DFT results

Mg2Y2LuIn (space group P-3m1) (under biaxial strain of +0.75% in the (0001) plane) was studied in HSE06, where its minimum optical phonon frequency ω_min at the Γ point (imaginary modes negative) equals 77.42 cm-1.
Within GFN1-xTB (tight binding), Ge7Si (space group Cm) (strained +6.75% in shear between [100] and [010]) is found to have a minimum optical phonon frequency ω_min at the Γ point (imaginary modes negative) of 51.06 cm-1.
Within r2SCAN, Ga6P2As3Sb (space group P-4m2) is found to have a minimum optical phonon frequency ω_min at the Γ point (imaginary modes negative) of 50.96 cm-1.
Within r2SCAN, SrPtO3 (space group P6_3mc) is found to have a minimum optical phonon frequency ω_min at the Γ point (imaginary modes negative) of -133.9 cm-1.
TiS2 (space group R3m) was studied in LDA, where its minimum optical phonon frequency ω_min at the Γ point (imaginary modes negative) equals 135.2 cm-1.
Within EAM (force field), D022 TaPd3 (space group I4/mmm) (+3.6% axial strain in the [100] direction) is found to have a minimum optical phonon frequency ω_min at the Γ point (imaginary modes negative) of 83.91 cm-1.
Within PET-OMat-S (machine-learned potential), HgZnCdSe3 (space group Cc) (-1% axial strain in the [010] direction) is found to have a minimum optical phonon frequency ω_min at the Γ point (imaginary modes negative) of 27.66 cm-1.
MgCdZn2O4 (space group R3m) was studied in PBEsol, where its minimum optical phonon frequency ω_min at the Γ point (imaginary modes negative) equals 44.03 cm-1.
Hf2ZrCN2 (space group P3m1) (+1.5% uniaxial strain along [11-20]) was studied in r2SCAN, where its minimum optical phonon frequency ω_min at the Γ point (imaginary modes negative) equals 94.06 cm-1.
Within rVV10, MoO2I2 (space group C2/c) (at 2 GPa) is found to have a minimum optical phonon frequency ω_min at the Γ point (imaginary modes negative) of 43.32 cm-1.
Within r2SCAN, FeRh2In (space group Fm-3m) is found to have a minimum optical phonon frequency ω_min at the Γ point (imaginary modes negative) of 162.2 cm-1.
KNaNb2O6 (space group Pm) (under biaxial strain of -2.25% in the (001) plane) was studied in PBEsol, where its minimum optical phonon frequency ω_min at the Γ point (imaginary modes negative) equals 95.46 cm-1, its average electronic part of the relative permittivity equals 5.252 and its mean long-wavelength refractive index equals 2.292. Experimentally, Na0.5K0.5NbO3 (alloy, Amm2) has a refractive index of 2.247 (film, at 670 nm, in the basal plane, 298 K, waveguide refractometry). Experimentally, unstrained KNaNb2O6 (alloy, Amm2) has an electronic permittivity of 4.8 (99% dense, 295 K, oscillator fit to infrared reflectivity and THz spectra).
TiIr3 (space group P6_3/mmc) was studied in PBEsol, where its minimum optical phonon frequency ω_min at the Γ point (imaginary modes negative) equals 99.84 cm-1, its basal-plane resistivity due to electron-phonon scattering at 300 K equals 37.15 micro-ohm cm, its c-axis ρ_e-ph at 300 K equals 34.23 micro-ohm cm, its λ_ep equals 0.863 and its electronic mean free path at T = 300 K equals 4.159 nm.
stannite Cu2HgSiTe4 (under biaxial strain of +3% in the (110) plane) was studied in PBEsol, where its minimum optical phonon frequency ω_min at the Γ point (imaginary modes negative) equals 35.74 cm-1.
Within r2SCAN, Ba4Mg2PdAuSn4 (space group Imm2) is found to have a minimum optical phonon frequency ω_min at the Γ point (imaginary modes negative) of 43.66 cm-1.
KAsF6 (space group R-3) (-1.5% axial strain in the [0001] direction) was studied in PBEsol, where its minimum optical phonon frequency ω_min at the Γ point (imaginary modes negative) equals 22.41 cm-1, its average electronic part of the relative permittivity equals 2.002, its mean long-wavelength refractive index equals 1.415 and its Δn (n_e − n_o) equals 0.018.
Within PBEsol, TiPtAl (space group P63/mmc) (+2.4% uniaxial strain along [11-20], other dimensions held) is found to have a minimum optical phonon frequency ω_min at the Γ point (imaginary modes negative) of 79.59 cm-1.
Within SevenNet-l3i5 (machine-learned potential), TaV2MoO6 (space group R3) is found to have a minimum optical phonon frequency ω_min at the Γ point (imaginary modes negative) of 139.5 cm-1.
Within HSE06, CoB (space group Cmcm) (+1.12% shear strain between [010] and [100]) is found to have a minimum optical phonon frequency ω_min at the Γ point (imaginary modes negative) of 161.6 cm-1.
CdHgZn5S7 (space group R3m) was studied in MACE-MPA-0+D3(BJ) (machine-learned potential), where its minimum optical phonon frequency ω_min at the Γ point (imaginary modes negative) equals 22.26 cm-1.
BiGaO3 (space group Cm) was studied in PBEsol, where its minimum optical phonon frequency ω_min at the Γ point (imaginary modes negative) equals 69.50 cm-1, its average electronic part of the relative permittivity equals 5.699 and its mean long-wavelength refractive index equals 2.387.
RbTlPb2Cl6 (space group R3) was studied in PBEsol, where its minimum optical phonon frequency ω_min at the Γ point (imaginary modes negative) equals 38.72 cm-1.
Mg2SeTe (space group R-3m) was studied in PET-OMAD-S (machine-learned potential), where its minimum optical phonon frequency ω_min at the Γ point (imaginary modes negative) equals 78.03 cm-1, its average κ_L at 300 K equals 2.721 W/(m·K), its κ_L (⊥ c, 300 K) equals 2.620 W/(m·K), its lattice contribution to the c-axis thermal conductivity at 300 K equals 2.924 W/(m·K) and its orientation-averaged phonon thermal conductivity at 300 K for isotopically pure material equals 2.756 W/(m·K).
CaAsN (space group P2_1/m) was studied in PBEsol, where its minimum optical phonon frequency ω_min at the Γ point (imaginary modes negative) equals 82.17 cm-1.